formula & symmetry & system & functional & remark & result & experimental value \\
\hline
W4Cu3 & Fmm2 & - & DFT (PBE) & - & calculated density 15.07 g/cm^3; ⟨d$_{NN}$⟩ 2.607 angstrom; a-axis length 3.245 angstrom; b 4.250 angstrom; length of lattice vector c 29.60 angstrom; avg. NN distance at the Cu site (14 neighbors) 2.808 angstrom & - \\
Sb & No. 65 & - & DFT (PBE) & - & computed energy band gap 0.00 eV & Sb (amorphous): band gap 0.1 eV \\
Ta$_{5}$N$_{6}$ & No. 193 & +1% uniaxial strain along [11-20] & rev-vdW-DF2 & doubtful & D(E) averaged from about 0.4 eV below to about 0.4 eV above E$_{F}$ 0.281 states/eV per atom & - \\
SnSi$_{3}$Ge$_{4}$ & No. 160 & - & SevenNet-0 (machine-learned potential) & - & volume 23.5 Å³/atom & - \\
HfTiFe$_{2}$H$_{2}$ & No. 38 & +0.8% biaxial strain in the (001) plane & DFT (PBE) & doubtful & largest on-site spin moment 0.216 μ_B & - \\
Ba2BiTaO6 & R-3 & +2.4% biaxial strain in the (10-10) plane & DFT (PBEsol) & doubtful: the cells may differ in a second way, such as a distortion that only some of them made, so their differences needn't come from the stated change & volume 16.0 Å³/atom & - \\
Sr₂HfNbO₆ & Pmmm & - & MACE-MPA-0 (machine-learned potential) & - & lowest zone-center optical phonon frequency (negative if imaginary) -44.15 cm^-1 & - \\
Sn$_{3}$Ge & No. 15 & -3.6% biaxial strain in the (001) plane & MACE-MPA-0 (machine-learned potential) & - & strain energy per atom 14.47 meV/atom; half-trace of the in-plane stress tensor (compression negative) -2.523 GPa & - \\
SnGeSeTe & - & sheet & DFT (PBE) & doubtful & ionization potential (IP) 4.22 eV & - \\
CdZnTe2 & P3m1 & +1.5% biaxial strain in the (0001) plane & CHGNet 0.3.0 (machine-learned potential) & without LO-TO splitting & highest phonon wavenumber at q = 0 (without LO–TO splitting) 122 cm^-1 & - \\
LuAgNi$_{6}$O$_{8}$ & No. 148 & - & PBE+U & - & volume 11.3 Å³/atom & - \\
CoCu & No. 187 & -1% uniaxial strain along [11-20] & RPBE & - & D(E) averaged from about 0.2 eV below to about 0.2 eV above E$_{F}$ 0.923 states/eV per atom; average Fermi velocity 3.396 10⁵ m/s; DOS spin polarization near E$_{F}$ -64.62 %; largest on-site spin moment 1.656 μ_B; strain energy per atom 0.699 meV/atom; uniaxial stress σ (positive in tension) -1.997 GPa & - \\
spinel Sn$_{2}$SiN$_{4}$ & - & - & MACE-MPA-0 (machine-learned potential) & - & heat of formation -0.12 eV atom⁻¹ & - \\
GeSb$_{2}$Se$_{2}$Te$_{2}$ & - & sheet, +2.25% uniaxial strain along a shortest lattice vector & PET-MAD-S 1.6 (machine-learned potential) & - & strain energy per atom 2.150 meV/atom; uniaxial stress as force per unit width (positive for tension) 1.420 N/m & - \\
HfZr2Nb2O10 & R-3m & +1% biaxial strain in the (0001) plane & DFT (PBE) & - & a-axis length 3.612 angstrom; length of lattice vector c 43.35 angstrom; calculated density 7.186 g/cm^3; ⟨d$_{NN}$⟩ 2.176 angstrom; minimum first-shell coordination distance d$_{min}$ of O 2.143 angstrom; longest O–neighbour distance in the first coordination sphere 2.563 angstrom & - \\
Cu$_{2}$NBr & No. 5 & - & DFT-LDA & doubtful & β (conventional cell) 90.76 ° & - \\
Sr$_{2}$ZrRuO$_{6}$ & No. 12 & -2.4% uniaxial strain along [001] & WC & - & D(E) averaged from about 0.2 eV below to about 0.2 eV above E$_{F}$ 0.267 states/eV per atom; DOS spin polarization near E$_{F}$ -94.54 %; largest on-site spin moment 1.316 μ_B & - \\
cristobalite-type BPO4 & I-4 & - & DFT (PBEsol) & - & electron band mass 0.58 mₑ & - \\
high-temperature hexagonal CsCuCl$_{3}$ & - & - & HSE03 & - & largest on-site spin moment 0.542 μ_B & CsCuCl3 (P6122): ordered moment 0.58 μB (for Cu, at 4.2 K, by neutron diffraction, on a single crystal) \\
HfZr$_{4}$O$_{10}$ & No. 166 & - & DFT (PBEsol) & doubtful: it includes the strain energy of another functional's geometry & heat of formation -3.53 eV atom⁻¹ & - \\
FeCoPd$_{2}$ & No. 216 & on the lattice of FeCoNi2 & DFT (PBEsol) & - & D(E) averaged from about 0.2 eV below to about 0.2 eV above E$_{F}$ 0.916 states/eV per atom; average Fermi velocity 2.857 10⁵ m/s; DOS spin polarization near E$_{F}$ -40.02 %; largest on-site spin moment 2.735 μ_B & - \\
Pb3P2As4I4 & P3m1 & - & DFT (PBE) & - & volume 40.6 Å³/atom & - \\
LiMnPO$_{4}$ & No. 113 & - & revPBE & not the ground state & computed energy band gap 2.60 eV & - \\
Sc2SeTe2 & - & sheet, -1.2% uniaxial strain in its plane, at right angles to a shortest lattice vector & DFT (PBEsol) & doubtful & ionization potential (IP) 5.25 eV & - \\
In$_{2}$CO & No. 156 & - & DFT (PBEsol) & - & D(E) averaged from about 0.2 eV below to about 0.2 eV above E$_{F}$ 0.191 states/eV per atom; average Fermi velocity 4.296 10⁵ m/s & - \\
GaAlO$_{3}$ & No. 146 & - & DFT (PBE) & - & computed E$_{g}$^dir 3.736 eV & GaAlO3 (alloy, R-3c): band gap 6.45 eV (film, XPS energy-loss onset) \\
Mn3GeO4 & Cm & +2% uniaxial strain along [010] & rev-vdW-DF2 & - & volume 11.6 Å³/atom & - \\
rock salt LaS & No. 225 & - & WC & - & compression modulus 90 GPa & bulk modulus 89 GPa \\
CaLaFe$_{2}$O$_{6}$ & No. 225 & - & MACE-MPA-0 (machine-learned potential) & - & volume 11.9 Å³/atom & CaLaFe2O6 (P-1): volume 12.11 Å³/atom (diffraction) \\
soda niter (NaNO$_{3}$) & - & - & DFT-LDA & doubtful & m$_{h}$* (harmonic average over directions) 6.580 mₑ & - \\
cuprite (Cu$_{2}$O) & - & - & DFT (PBEsol) & - & volume 12.6 Å³/atom & volume 12.96 Å³/atom (diffraction) \\
tetradymite-type Sb$_{2}$SeTe$_{2}$ & - & +0.75% shear strain between [11-20] and [0001] & PBE+D3(BJ) & - & ⟨d$_{NN}$⟩ 2.984 angstrom; minimum first-shell coordination distance d$_{min}$ of Te 2.983 angstrom; longest Te–neighbour distance in the first coordination sphere 2.987 angstrom & - \\